Simulation summary

Q: What does r²SCAN give for the lanthanum titanium nickel oxide La2TiNiO6 (R-3, #148)?
A: The highest spin moment of any atom is 1.641 μB.
Experiment gives La2TiNiO6 (P21/c) an ordered moment of 2.05 μB (for Ni, 1.5 K, neutron powder diffraction).

Task: estimate the HLE16 result for the Sr-Mn-In compound SrMnIn3 (Pm-3m, #221) (uniaxial [001] strain of +2%, laterally clamped).
Answer: highest spin moment of any atom 3.748 μB